Task: estimate the DFT (LDA) result for ScInGaN3 [C2/m].
Answer: theoretical smallest direct gap 1.890 eV

In the lab, Zr (P6/mmm) shows a Debye temperature of 306.1 K (polycrystal, from elastic constants, from ultrasonic speeds at about 7-11 GPa).
Q: What does DFT-PBEsol give for ω-zirconium [P6/mmm]?
A: The elastic Debye temperature is 297.5 K.

Q: What does DFT-PBEsol give for Al<sub>2</sub>InGa<sub>3</sub>As<sub>6</sub> [P31m] (+1.6% biaxial strain in the (0001) plane, other dimensions held) (remark: doubtful: the gap is so narrow that the bands may be inverted)?
A: The hole mass (harmonic mean over directions) is 0.076 m_e.

Q: What does PET-OMAD-S (machine-learned potential) give for Y<sub>2</sub>Sc<sub>2</sub>AlN<sub>5</sub> [R3m]?
A: The bulk modulus is 188 GPa.

Task: estimate the DFT-PBEsol result for Mg<sub>3</sub>Zn<sub>5</sub>O<sub>8</sub> [P3m1] (P3m1 order with 12% unlike pairs).
Answer: energy relative to the P3m1 order with 25% unlike pairs 1.554 meV/atom

Task: estimate the DFT-PBEsol result for Mg<sub>2</sub>CdO<sub>3</sub> [C2/m].
Answer: shortest distance from Cd to its first shell of neighbours 2.272 Å and longest distance from Cd to its first shell of neighbours 2.329 Å

Q: What does vdW-DF-C09 give for IrPtAgAl [P4mm] (remark: doubtful: it includes the strain energy of another functional's geometry)?
A: The formation energy is -0.19 eV per atom.

Task: estimate the PBE+SOC result for SnSi<sub>2</sub>Ge<sub>3</sub> [Cm] (Imm2 order).
Answer: theoretical band gap 0.30 eV

Task: estimate the DFT-PBEsol result for In<sub>4</sub>AlP<sub>5</sub> [R3m].
Answer: mean electron effective mass 0.07 electron masses

Q: What does r²SCAN+rVV10 give for Cd<sub>2</sub>ZnO<sub>3</sub> [Imm2]?
A: The volume is 14.5 Å³ per atom.

Task: estimate the DFT-PBE result for Au<sub>4</sub>GeSiSb<sub>4</sub> [Amm2] (remark: doubtful).
Answer: density of states within about 0.2 eV of the Fermi level 0.367 states/eV per atom

Q: What does DFT-PBEsol give for Cu<sub>2</sub>ZnPbS<sub>4</sub> [I-42m]?
A: The theoretical band gap is 0.00 eV.

Task: estimate the MACE-MPA-0 (machine-learned potential) result for SrTaNO<sub>2</sub> [Pmc2<sub>1</sub>].
Answer: formation energy -2.53 eV per atom

Q: What does RPBE give for Ba3HfPb2O9 [P4/mmm] (remark: doubtful: it includes the strain energy of another functional's geometry)?
A: The formation energy is -2.03 eV per atom.

Task: estimate the SevenNet-l3i5 (machine-learned potential) result for Ga4AlN5 [I-4m2] (+1.5% biaxial strain in the (100) plane).
Answer: volume 11.8 Å³ per atom

Task: estimate the DFT-PBE result for TiReSi [P-62m] (+2% uniaxial strain along [0001]).
Answer: lowest optical phonon at the zone centre (negative if imaginary) 142.1 cm⁻¹